Calculated properties

PBE run on Ni3Sn-type Mg₀.₇₅Cd₀.₂₅ finished: lattice parameter a = 6.299 Å, lattice parameter c = 5.097 Å, crystal density = 3.514 g/cc, mean nearest-neighbour distance = 3.125 Å, minimum nearest-neighbour distance = 3.125 Å; vs expt.: a = 6.26, c = 5.07 Å (DO19)
r²SCAN run on Mg7ZnO8 (space group P2/m), P substituting for O (site 4 of 4), 1 in 16 finished: lattice parameter a = 5.239 Å, unit-cell edge length b = 3.034 Å, lattice parameter c = 10.16 Å, ⟨d⟩ from the doped site to its 6 NNs = 2.321 Å, volumetric strain based on volume per atom = 6.877 %
PBE run on ordered HgSe₀.₄Te₀.₆ (space group Imm2, no. 44), Al(Hg) (site 3 of 3), 10% Al finished: lattice parameter a = 4.608 Å, unit-cell edge length b = 22.83 Å, lattice parameter c = 6.455 Å, ⟨d⟩ from the doped site to its 4 NNs = 2.579 Å, volumetric strain based on volume per atom = -0.764 %
PBE+D3(BJ) run on Hg2OI (space group C2/c), sheet, 1 layer finished: lattice parameter a = 7.065 Å, unit-cell edge length b = 18.29 Å
PBE run on In₂GaAs₃ (space group P3m1, no. 156), Pb(Ga) (site 1 of 2), 1 in 6 finished: lattice parameter a = 4.302 Å, lattice parameter c = 21.11 Å, ⟨d⟩ from the doped site to its 4 NNs = 2.823 Å, volumetric strain based on volume per atom = 2.096 %
PBE run on ordered Si₀.₅Sn₀.₅ (space group R3m, no. 160), Bi(Sn) (site 4 of 5), 20% Bi finished: lattice parameter a = 4.256 Å, lattice parameter c = 55.02 Å, ⟨d⟩ from the doped site to its 4 NNs = 2.920 Å, volumetric strain based on volume per atom = 3.157 %
PBE run on Al, (11-20) film, about 10 Å thick finished: lattice parameter a = 4.710 Å, unit-cell edge length b = 4.951 Å, mean nearest-neighbour distance = 2.776 Å, thickness excluding van der Waals radii = 8.396 Å
rev-vdW-DF2 run on ordered InCl₀.₅Br₀.₅ (space group Amm2, no. 38) finished: lattice parameter a = 4.563 Å, unit-cell edge length b = 4.419 Å, lattice parameter c = 12.21 Å, crystal density = 4.653 g/cc, mean nearest-neighbour distance = 2.944 Å, average interlayer spacing = 6.106 Å
PBEsol run on ordered Cd₀.₅Zn₀.₅S (space group R3m, no. 160) finished: lattice parameter a = 3.943 Å, lattice parameter c = 19.56 Å
PBE run on Mg16In2Al3Sn3 (space group C2), close pair finished: lattice parameter a = 12.11 Å, unit-cell edge length b = 10.91 Å, lattice parameter c = 8.160 Å, minimum distance between the two indium atoms = 3.240 Å
PBE+D3(BJ) run on TaMoS₂Se₂ (space group P3m1, no. 156) finished: lattice parameter a = 3.290 Å, lattice parameter c = 12.32 Å
PBE run on Cd₂V₂O₇ (space group C2/m, no. 12) finished: lattice parameter a = 7.154 Å, unit-cell edge length b = 9.174 Å, lattice parameter c = 5.053 Å; vs expt.: a = 7.079, c = 4.976 Å (powder X-ray diffraction, on the paper's own axes)